Q: What does MACE-MPA-0 (machine-learned potential) give for Pd2Cu2InGa (P-6m2, no. 187)?
A: The cell volume per atom is 15.2 Å³/atom.

Q: What does r2SCAN give for NbMoN2 (P-3m1)?
A: The cell volume per atom is 10.4 Å³/atom.

Q: What does PBE give for ZnS (P3m1) (-3.6% biaxial strain in the (0001) plane)?
A: The cell volume per atom is 19.2 Å³/atom.
Experiment gives unstrained ZnS (P63mc) a volume of 19.81 Å³/atom (diffraction).

Task: estimate the PBEsol result for GaN (+0.5% uniaxial strain along [11-20]).
Answer: cell volume per atom 11.4 Å³/atom
Experimentally, unstrained GaN (P63mc) has a volume of 11.52 Å³/atom (diffraction).

Q: What does rev-vdW-DF2 give for As2AlB3N6 (P3m1)?
A: The cell volume per atom is 10.8 Å³/atom.

Q: What does PBEsol give for Sc3Al2N5 (Immm) (+0.5% biaxial strain in the (001) plane)?
A: The cell volume per atom is 10.2 Å³/atom.

Task: estimate the LAK result for S (P3121, no. 152) (remark: doubtful: it relaxed to a cell whose proportions differ from the given one's by over 8%).
Answer: cell volume per atom 26.3 Å³/atom
Measurements on S (Fddd) find a volume of 25.76 Å³/atom (298 K, diffraction).

Task: estimate the PET-OMat-S (machine-learned potential) result for B2 LuAu (Pm-3m) (-1% biaxial strain in the (111) plane).
Answer: cell volume per atom 21.7 Å³/atom
Measurements on unstrained LuAu (Pm-3m) find a volume of 21.35 Å³/atom (diffraction).